Relaxed structures from a DFT study of Pb on Mo's site in MoS2 (R3m)

They can include metastable forms and reference structures, such as a clean host or a free molecule. Learned potentials proposed many of the starting structures, and made any amorphous part.

A periodic cell (Mo15PbS32, charge -1, net moment 1 μB), relaxed in DD-RSH-CAM with forces of up to 0.14 eV/Å left:
48
Lattice="6.3508 -3.6667 -6.1949 0 7.3333 -6.1949 6.3508 3.6667 6.1949" pbc="T T T"
S 6.355 -1.543 -7.767
S 4.762 0.996 -7.761
S 7.946 0.996 -7.762
S 3.238 3.626 -7.764
S 9.468 3.625 -7.765
S 1.753 6.266 -7.757
S 10.951 6.263 -7.759
S 4.809 6.406 -7.755
S 7.897 6.404 -7.757
S 6.353 3.684 -7.745
Pb 6.354 -3.629 -6.18
Mo 4.734 -0.769 -6.198
Mo 7.983 -0.771 -6.198
Mo 3.206 1.849 -6.199
Mo 9.502 1.849 -6.199
Mo 6.355 1.868 -6.202
Mo 1.69 4.464 -6.199
Mo 11.018 4.462 -6.199
Mo 4.78 4.58 -6.202
Mo 7.928 4.58 -6.202
Mo 3.296 7.31 -6.197
Mo 6.356 7.318 -6.198
Mo 9.409 7.302 -6.198
S 6.354 3.685 -4.66
S 6.356 -1.531 -4.622
S 4.764 1.001 -4.637
S 7.946 1 -4.637
S 3.243 3.624 -4.634
S 9.464 3.623 -4.634
S 1.767 6.26 -4.629
S 10.937 6.255 -4.628
S 4.813 6.402 -4.641
S 7.894 6.4 -4.638
S 3.17 1.832 -1.52
S 6.354 1.835 -1.529
S 9.544 1.83 -1.518
S 4.762 4.581 -1.531
S 7.946 4.58 -1.531
S 6.353 7.321 -1.514
Mo 4.765 2.75 -0.001
Mo 7.946 2.748 -0.001
Mo 6.355 5.486 0.001
S 3.168 1.831 1.514
S 6.355 1.833 1.527
S 9.546 1.829 1.511
S 4.759 4.581 1.532
S 7.95 4.579 1.532
S 6.354 7.327 1.504

A periodic cell (Mo15PbS32, charge -2), relaxed in DD-RSH-CAM with forces of up to 0.13 eV/Å left:
48
Lattice="6.3508 -3.6667 -6.1949 0 7.3333 -6.1949 6.3508 3.6667 6.1949" pbc="T T T"
S 6.367 -1.578 -7.765
S 4.775 0.989 -7.76
S 7.956 0.99 -7.76
S 3.246 3.638 -7.758
S 9.484 3.638 -7.758
S 1.793 6.296 -7.755
S 10.937 6.293 -7.757
S 4.832 6.408 -7.752
S 7.9 6.409 -7.752
S 6.365 3.679 -7.746
Pb 6.362 -3.643 -6.192
Mo 4.729 -0.776 -6.197
Mo 8.001 -0.775 -6.196
Mo 3.222 1.857 -6.197
Mo 6.366 1.864 -6.201
Mo 9.51 1.857 -6.197
Mo 1.695 4.482 -6.197
Mo 11.035 4.481 -6.197
Mo 4.8 4.582 -6.2
Mo 7.932 4.582 -6.2
Mo 3.32 7.316 -6.194
Mo 6.366 7.319 -6.195
Mo 9.412 7.317 -6.195
S 6.366 3.679 -4.657
S 6.367 -1.57 -4.628
S 4.779 0.993 -4.634
S 7.953 0.994 -4.634
S 3.252 3.637 -4.636
S 9.48 3.636 -4.636
S 1.798 6.293 -4.633
S 10.932 6.29 -4.631
S 4.835 6.403 -4.639
S 7.898 6.404 -4.639
S 3.191 1.839 -1.511
S 6.365 1.842 -1.524
S 9.538 1.84 -1.511
S 4.773 4.592 -1.528
S 7.957 4.593 -1.528
S 6.365 7.336 -1.512
Mo 4.778 2.761 0.004
Mo 7.952 2.761 0.004
Mo 6.365 5.498 0.004
S 3.186 1.837 1.511
S 6.366 1.839 1.533
S 9.544 1.838 1.511
S 4.769 4.594 1.535
S 7.962 4.594 1.535
S 6.365 7.342 1.506

A periodic cell (Mo15PbS32, charge -3, net moment 1 μB), relaxed in DD-RSH-CAM with forces of up to 0.14 eV/Å left:
48
Lattice="6.3508 -3.6667 -6.1949 0 7.3333 -6.1949 6.3508 3.6667 6.1949" pbc="T T T"
Pb 6.364 3.672 -12.362
S 6.367 -1.56 -7.794
S 4.78 0.986 -7.758
S 7.95 0.986 -7.757
S 3.243 3.645 -7.754
S 9.487 3.646 -7.754
S 6.365 3.68 -7.758
S 1.824 6.288 -7.791
S 10.905 6.285 -7.792
S 4.831 6.406 -7.749
S 7.901 6.405 -7.749
Mo 4.739 -0.782 -6.197
Mo 7.992 -0.782 -6.196
Mo 3.222 1.858 -6.201
Mo 6.366 1.873 -6.203
Mo 9.509 1.858 -6.201
Mo 1.691 4.494 -6.196
Mo 11.039 4.493 -6.195
Mo 4.806 4.577 -6.201
Mo 7.925 4.577 -6.2
Mo 3.316 7.312 -6.193
Mo 6.366 7.321 -6.198
Mo 9.415 7.311 -6.193
S 6.366 -1.531 -4.586
S 4.781 0.994 -4.641
S 7.95 0.994 -4.641
S 3.25 3.639 -4.642
S 9.481 3.639 -4.641
S 6.365 3.68 -4.649
S 1.848 6.273 -4.58
S 10.883 6.272 -4.579
S 4.837 6.401 -4.643
S 7.894 6.401 -4.642
S 3.182 1.835 -1.51
S 6.365 1.84 -1.528
S 9.548 1.834 -1.51
S 4.772 4.593 -1.531
S 7.958 4.593 -1.531
S 6.365 7.348 -1.511
Mo 4.777 2.76 0
Mo 7.954 2.76 0
Mo 6.366 5.5 0
S 3.179 1.834 1.505
S 6.366 1.84 1.529
S 9.552 1.835 1.504
S 4.769 4.594 1.531
S 7.962 4.594 1.531
S 6.366 7.351 1.504

A periodic cell (Mo15PbS32, charge +2, net moment 2 μB), relaxed in DD-RSH-CAM with forces of up to 0.21 eV/Å left:
48
Lattice="6.3508 -3.6667 -6.1949 0 7.3333 -6.1949 6.3508 3.6667 6.1949" pbc="T T T"
S 6.348 -1.562 -7.772
S 4.75 0.991 -7.761
S 7.954 0.998 -7.76
S 3.223 3.621 -7.765
S 1.79 6.286 -7.773
S 10.944 6.304 -7.774
S 4.827 6.393 -7.771
S 7.894 6.406 -7.756
S 6.356 3.679 -7.741
Pb 6.36 -3.643 -6.157
Mo 4.717 -0.777 -6.2
Mo 7.965 -0.767 -6.203
Mo 3.18 1.834 -6.199
Mo 6.351 1.861 -6.2
Mo 1.689 4.475 -6.197
Mo 11.031 4.49 -6.197
Mo 4.775 4.579 -6.201
Mo 7.936 4.581 -6.201
Mo 3.33 7.282 -6.204
Mo 9.41 7.313 -6.2
S 6.357 3.681 -4.662
S 6.349 -1.536 -4.613
S 4.749 0.994 -4.635
S 7.956 0.998 -4.639
S 3.229 3.618 -4.632
S 9.488 3.626 -4.637
S 1.818 6.271 -4.605
S 10.917 6.288 -4.602
S 4.83 6.393 -4.629
S 7.889 6.404 -4.642
S 6.35 1.844 -1.553
S 3.144 7.296 -1.564
S 3.152 1.82 -1.528
S 9.53 1.837 -1.531
S 4.774 4.568 -1.542
S 7.929 4.575 -1.543
S 6.357 7.328 -1.523
Mo 6.342 0.008 -0.005
Mo 4.768 2.739 -0.005
Mo 7.927 2.749 -0.004
Mo 3.179 5.5 -0.005
Mo 6.35 5.485 -0.001
S 3.152 1.82 1.511
S 6.349 1.841 1.544
S 9.531 1.836 1.52
S 4.772 4.565 1.538
S 7.931 4.573 1.54
S 6.357 7.331 1.516

A periodic cell (Mo15PbS32, charge +4), relaxed in DD-RSH-CAM with forces of up to 0.10 eV/Å left:
48
Lattice="6.3508 -3.6667 -6.1949 0 7.3333 -6.1949 6.3508 3.6667 6.1949" pbc="T T T"
S 6.354 -1.567 -7.782
S 4.746 0.99 -7.759
S 7.962 0.989 -7.759
S 1.802 6.306 -7.774
S 10.907 6.306 -7.778
S 4.833 6.399 -7.768
S 7.873 6.399 -7.77
S 3.212 3.621 -7.749
S 6.353 3.669 -7.742
Mo 4.731 -0.772 -6.2
Mo 7.979 -0.772 -6.199
Mo 6.355 1.852 -6.198
Mo 1.69 4.498 -6.197
Mo 11.019 4.498 -6.201
Mo 4.779 4.576 -6.199
Mo 7.931 4.576 -6.201
Mo 3.331 7.289 -6.202
Mo 9.378 7.289 -6.209
Pb 6.354 -3.634 -6.146
S 6.355 3.673 -4.658
S 6.354 -1.538 -4.598
S 4.743 0.991 -4.635
S 7.967 0.992 -4.635
S 3.218 3.617 -4.643
S 9.492 3.618 -4.645
S 1.838 6.287 -4.597
S 10.869 6.287 -4.602
S 4.838 6.4 -4.63
S 7.874 6.4 -4.632
S 6.353 1.847 -1.573
S 4.787 4.563 -1.553
S 7.92 4.564 -1.553
S 3.144 7.286 -1.557
S 3.162 1.833 -1.53
S 9.545 1.835 -1.533
S 6.355 7.343 -1.53
Mo 6.355 0.026 -0.005
Mo 4.789 2.737 -0.007
Mo 7.92 2.737 -0.008
Mo 3.194 5.486 -0.004
Mo 6.354 5.496 -0.007
Mo 9.515 5.486 -0.003
S 3.166 1.834 1.519
S 9.544 1.832 1.516
S 4.791 4.563 1.543
S 7.918 4.562 1.543
S 6.353 7.342 1.52
S 6.355 1.846 1.561

A periodic cell (Mo15PbS32, charge -4), relaxed in DD-RSH-CAM with forces of up to 0.14 eV/Å left:
48
Lattice="6.3508 -3.6667 -6.1949 0 7.3333 -6.1949 6.3508 3.6667 6.1949" pbc="T T T"
Pb 6.355 3.643 -12.34
S 6.354 -1.553 -7.82
S 4.776 0.976 -7.758
S 7.932 0.976 -7.757
S 3.23 3.649 -7.751
S 6.354 3.675 -7.774
S 9.478 3.65 -7.75
S 1.848 6.272 -7.832
S 10.86 6.272 -7.83
S 4.818 6.396 -7.748
S 7.891 6.395 -7.747
Mo 4.737 -0.794 -6.198
Mo 7.972 -0.795 -6.198
Mo 3.213 1.854 -6.207
Mo 6.355 1.875 -6.207
Mo 9.495 1.855 -6.207
Mo 1.675 4.501 -6.197
Mo 11.033 4.502 -6.196
Mo 4.804 4.564 -6.203
Mo 7.906 4.565 -6.202
Mo 3.3 7.301 -6.194
Mo 6.355 7.316 -6.201
Mo 9.408 7.3 -6.194
S 3.237 3.637 -4.651
S 4.774 0.987 -4.648
S 7.935 0.987 -4.649
S 9.471 3.637 -4.649
S 6.354 3.673 -4.64
S 4.829 6.393 -4.649
S 7.88 6.393 -4.648
S 6.355 -1.503 -4.55
S 1.886 6.247 -4.528
S 10.826 6.249 -4.528
S 3.161 1.823 -1.511
S 6.354 1.831 -1.532
S 9.546 1.823 -1.51
S 4.759 4.589 -1.537
S 7.949 4.589 -1.537
S 6.353 7.355 -1.513
Mo 4.765 2.754 -0.006
Mo 7.944 2.754 -0.006
Mo 6.355 5.497 -0.006
S 3.161 1.826 1.496
S 6.354 1.834 1.523
S 9.548 1.826 1.496
S 4.757 4.59 1.523
S 7.952 4.59 1.524
S 6.355 7.353 1.5

A periodic cell (Mo15PbS32, charge +3, net moment 1 μB), relaxed in DD-RSH-CAM with forces of up to 0.11 eV/Å left:
48
Lattice="6.3508 -3.6667 -6.1949 0 7.3333 -6.1949 6.3508 3.6667 6.1949" pbc="T T T"
Pb 6.352 3.717 -12.302
S 6.35 -1.55 -7.773
S 4.747 1 -7.765
S 7.957 1 -7.765
S 1.761 6.311 -7.762
S 10.944 6.313 -7.761
S 4.822 6.397 -7.77
S 7.883 6.397 -7.769
S 6.352 3.678 -7.746
Mo 4.732 -0.754 -6.202
Mo 7.973 -0.755 -6.204
Mo 6.353 1.862 -6.204
Mo 1.657 4.482 -6.198
Mo 11.048 4.482 -6.199
Mo 4.771 4.578 -6.206
Mo 7.935 4.579 -6.206
Mo 3.312 7.275 -6.208
Mo 9.392 7.275 -6.207
S 6.353 3.681 -4.666
S 6.352 -1.495 -4.591
S 4.744 1.007 -4.638
S 7.962 1.006 -4.64
S 3.212 3.621 -4.643
S 9.494 3.62 -4.643
S 1.812 6.278 -4.597
S 10.893 6.278 -4.596
S 4.827 6.394 -4.639
S 7.877 6.394 -4.638
S 6.352 1.842 -1.571
S 4.777 4.557 -1.552
S 7.927 4.556 -1.551
S 3.152 7.294 -1.566
S 9.552 7.293 -1.566
S 3.147 1.827 -1.53
S 9.555 1.827 -1.529
S 6.351 7.31 -1.534
Mo 6.353 0.021 -0.009
Mo 4.781 2.732 -0.011
Mo 7.923 2.733 -0.009
Mo 3.184 5.494 -0.01
Mo 6.352 5.477 -0.007
Mo 9.521 5.494 -0.009
S 3.151 1.827 1.51
S 9.553 1.826 1.511
S 4.776 4.554 1.534
S 7.928 4.555 1.536
S 6.352 7.306 1.522
S 6.352 1.84 1.553

A periodic cell (Mo15PbS32), relaxed in DD-RSH-CAM with forces of up to 0.11 eV/Å left:
48
Lattice="6.3508 -3.6667 -6.1949 0 7.3333 -6.1949 6.3508 3.6667 6.1949" pbc="T T T"
S 6.354 -1.539 -7.756
S 4.761 0.999 -7.759
S 7.948 1 -7.76
S 3.245 3.62 -7.768
S 9.463 3.62 -7.768
S 1.765 6.252 -7.762
S 10.943 6.253 -7.761
S 4.81 6.404 -7.76
S 7.898 6.404 -7.76
S 6.354 3.688 -7.741
Pb 6.355 -3.643 -6.177
Mo 4.732 -0.772 -6.199
Mo 7.978 -0.772 -6.201
Mo 3.207 1.849 -6.198
Mo 9.503 1.849 -6.198
Mo 6.355 1.87 -6.201
Mo 1.707 4.461 -6.198
Mo 11.001 4.46 -6.198
Mo 4.774 4.584 -6.201
Mo 7.935 4.585 -6.201
Mo 3.307 7.319 -6.201
Mo 6.355 7.317 -6.199
Mo 9.401 7.318 -6.2
S 6.354 3.69 -4.661
S 6.355 -1.526 -4.634
S 4.761 1.001 -4.637
S 7.948 1.001 -4.638
S 3.25 3.618 -4.628
S 9.458 3.618 -4.628
S 1.784 6.247 -4.624
S 10.924 6.247 -4.624
S 4.812 6.403 -4.637
S 7.896 6.402 -4.636
S 3.169 1.824 -1.53
S 6.354 1.841 -1.527
S 9.539 1.824 -1.529
S 4.763 4.585 -1.53
S 7.945 4.585 -1.53
S 6.354 7.331 -1.51
Mo 4.755 2.751 -0.003
Mo 7.954 2.751 -0.002
Mo 6.354 5.491 0.002
S 3.169 1.823 1.518
S 6.355 1.838 1.521
S 9.541 1.822 1.518
S 4.76 4.581 1.531
S 7.949 4.581 1.531
S 6.354 7.338 1.504

A periodic cell (Mo15PbS32, charge +1, net moment 3 μB), relaxed in DD-RSH-CAM with forces of up to 0.15 eV/Å left:
48
Lattice="6.3508 -3.6667 -6.1949 0 7.3333 -6.1949 6.3508 3.6667 6.1949" pbc="T T T"
S 6.336 -1.571 -7.793
S 4.757 0.993 -7.762
S 7.955 0.982 -7.763
S 3.234 3.627 -7.764
S 9.483 3.626 -7.766
S 1.785 6.274 -7.793
S 10.927 6.299 -7.789
S 6.36 3.675 -7.745
Mo 4.728 -0.785 -6.207
Mo 7.972 -0.791 -6.207
Mo 3.188 1.841 -6.203
Mo 6.357 1.858 -6.205
Mo 1.693 4.491 -6.205
Mo 11.016 4.491 -6.205
Mo 4.786 4.582 -6.205
Mo 7.93 4.585 -6.204
Mo 3.304 7.301 -6.206
Mo 9.398 7.307 -6.208
S 6.36 3.677 -4.665
S 6.336 -1.572 -4.624
S 4.757 0.992 -4.644
S 7.955 0.98 -4.643
S 3.236 3.626 -4.642
S 9.482 3.626 -4.639
S 1.79 6.273 -4.617
S 10.921 6.297 -4.623
S 4.818 6.404 -4.642
S 7.887 6.404 -4.641
S 4.817 -0.929 -1.57
S 7.886 -0.93 -1.571
S 6.35 1.84 -1.552
S 3.169 1.836 -1.532
S 9.524 1.836 -1.534
S 4.774 4.575 -1.547
S 7.935 4.581 -1.546
S 6.349 7.333 -1.524
Pb 0.017 0.02 -0.011
Mo 6.353 0.001 -0.009
Mo 4.772 2.749 -0.008
Mo 7.926 2.753 -0.008
Mo 3.173 5.502 -0.008
Mo 6.354 5.486 -0.006
S 3.167 1.834 1.509
S 6.35 1.838 1.538
S 9.529 1.833 1.509
S 4.773 4.573 1.536
S 7.937 4.579 1.536
S 6.349 7.34 1.503
